Within BLYP+D3(BJ), copper(III) fluoride (P6322) (biaxial ε∥ = -1%, (10-10) plane) is found to have an energy relative to the unstrained cell of 0.861 meV/atom and a mean in-plane stress, positive in tension of -1.240 GPa.

Sc3AsS2 (P-3m1) was studied in HSE06 hybrid DFT, where its calculated band gap equals 0.00 eV.

Mn2CoZn (P4mm) was studied in DFT-LDA, where its magnetic moment equals 1.90 μB per atom.

bismuth sulfoiodide (P3m1) was studied in vdW-DF3-opt1, where its volume equals 31.9 Å³ per atom. In the lab, BiSI (Pnma) shows a volume of 29.62 Å³/atom (diffraction).

Within HISS, Sn2Ge7Si3 (P3m1) is found to have a calculated band gap of 0.24 eV.

WSi2C3 (Imm2) (+0.75% uniaxial strain along [001]) was studied in BEEF-vdW, where its density of states within about 0.2 eV of the Fermi level equals 0.429 states/eV per atom, its energy relative to the unstrained cell equals 0.447 meV/atom and its uniaxial stress, positive in tension equals 1.755 GPa.

Within TASK, Zn2SeTe (P3m1) is found to have a hole mass (harmonic mean over directions) of 0.329 m_e.

MgCdTe2 (P-4m2) (pressure: 0.5 GPa) was studied in DFT (PBEsol), where its volume equals 33.4 Å³ per atom.

Within PBEsol+D3(BJ), CsRb2KS2 (P-4m2) (uniaxially strained by +3.6% along [100]) is found to have an energy relative to the unstrained cell of 2.706 meV/atom and a uniaxial stress, positive in tension of 0.685 GPa.

Within r2SCAN meta-GGA, CuPtAl2 (Cmmm) is found to have a density of states within about 0.2 eV of the Fermi level of 0.233 states/eV per atom, a Drude plasma energy (mean over directions) of 7.529 eV and a resistivity times mean free path, ρλ (mean over directions) of 9.806 10⁻¹⁶ Ω m².

Al2S2ClBr (Cm) (biaxial ε∥ = +2.4%, (010) plane) was studied in r2SCAN+D3(BJ), where its volume equals 26.1 Å³ per atom.

Within PET-MAD-S 1.6 (machine-learned potential), bismuth oxytelluride (I4/mmm) (remark: without LO-TO splitting) is found to have a highest zone-center phonon of 394 cm⁻¹.